First-principles data

compound & space group & case & theory & remark & volume [Å³ per atom] & experimental value \\
\hline
hcp Mg & - & - & PBE & - & 23 & volume = 23.79 Å³/atom (diffraction) \\
WS₃ & P6/mmm & - & PBE+D3(BJ) & - & 27 & - \\
AuGaO2 & P63/mmc & - & PBE & - & 13 & - \\
PbHgSe₂ & R3̄m & at 1.5 GPa & MACE-MPA-0 (machine-learned potential) & - & 26 & - \\
TaW3O8 & Cmmm & - & PBE & - & 12 & - \\
VZr4Ti3Si8 & Pm & - & PBE & - & 16 & - \\
HfZrO₄ & Pc & - & MACE-MPA-0 (machine-learned potential) & - & 12 & - \\
Bi₂S₃ & R3̄m & - & rev-vdW-DF2 & - & 26 & Bi2S3 (Pnma): volume = 25.11 Å³/atom (diffraction) \\
SnSiO4 & F-43m & - & PBE & - & 23 & - \\
Zn₂SiO₄ & I4̄2d & - & SevenNet-0 (machine-learned potential) & - & 12 & Zn2SiO4 (R-3): volume = 12.52 Å³/atom (diffraction) \\
Pd2GeSi & Pmn21 & -0.75% biaxial strain in the (001) plane & MACE-MPA-0 (machine-learned potential) & - & 15 & - \\
rutile SnO₂ & - & - & PW91 & - & 13 & volume = 11.97 Å³/atom (diffraction) \\
Ta2O5 & Pbam & - & MACE-MPA-0+D3(BJ) (machine-learned potential) & doubtful: it relaxed to a cell whose proportions differ from the given one's by over 8% & 17 & Ta2O5 (Pmmm): volume = 12.73 Å³/atom (diffraction) \\
Ga3AlO6 & Cm & +2.4% uniaxial strain along [100] & CHGNet 0.3.0 (machine-learned potential) & - & 11 & - \\
epsilon-Bi2O3 & Pccn & - & PBEsol & - & 18 & volume = 17.62 Å³/atom (293 K, diffraction) \\
face-centered cubic K & - & - & PBEsol & doubtful & 71 & K (Im-3m): volume = 72.23 Å³/atom (78 K, diffraction) \\